First-principles data

compound; symmetry; case; method; remark; result; expt.
12H-CdI2; P-3m1; -; rev-vdW-DF2; -; volume 36.0 Å³/atom; CdI2 (P3m1): volume 35.47 Å³/atom (diffraction)
Sr6S5Se; C2/m; (010) surface, 6.4 Å film; r2SCAN+rVV10; -; ionization energy 3.84 eV; -
palmierite-type Ba3Nb2O8; R-3m; -; DD-r2SCANH; -; "theoretical widest gap near the Fermi level 7.529 eV; theoretical gap between filled and empty levels 7.529 eV"; -
Bi4SnSc5; I4/m, No. 87; point defect Ag_Bi, 1/12 substitution; DFT-PBEsol; -; density of states within about 0.4 eV of the Fermi level 0.382 states/eV per atom; -
TiBi2; I4/mcm; (101) surface, 4.5 Å film; DFT-HSE06; -; density of states within about 0.2 eV of the Fermi level 0.415 states/eV per atom; -
PtV; P4/mmm, No. 123; (101) surface, 6.6 Å thick; DFT-HSE06; doubtful: it includes the strain energy of another functional's geometry; surface energy 2.57 J/m2; -
stannite ZnCu2GeSe4; I-42m, No. 121; point defect Pt_Cu, 1/8 substitution; DFT (LDA); -; theoretical gap between filled and empty levels 0.000 eV; -
Hg3STe2; Imm2, No. 44; -; Stillinger-Weber (force field); -; lowest optical phonon at the zone centre (negative if imaginary) 46.95 cm⁻¹; -